Formula; Space group; Case; lab value; Functional; Remark; Atomic volume [Å³/atom]
RhCdH6; #148; -; -; DFT (r2SCAN); -; 8.5
CdHg4Se2Te3; #160; -; -; DFT (PBEsol); -; 32.2
W2Zr2N3; #12; -1.6% uniaxial deformation along [100]; -; PET-OMat-S (machine-learned potential); -; 12.5
MgHg3CdTe5; #160; at a pressure of 6 GPa; -; hybrid DFT (HSE06); -; 31.2
Fe4Au2Pt; #65; -; -; EAM (force field); -; 13.2
Cu2Ag2O3; #141; -; volume = 13.22 Å³/atom (diffraction); DFT (PBEsol); doubtful; 13.0
AgGaS2; P3m1; -; AgGaS2 (I-42d): volume = 21.30 Å³/atom (diffraction); MACE-MPA-0 (machine-learned potential); -; 19.5
AuAgCo4Zr6; #139; +1% uniaxial deformation along [001]; -; EAM (force field); -; 17.7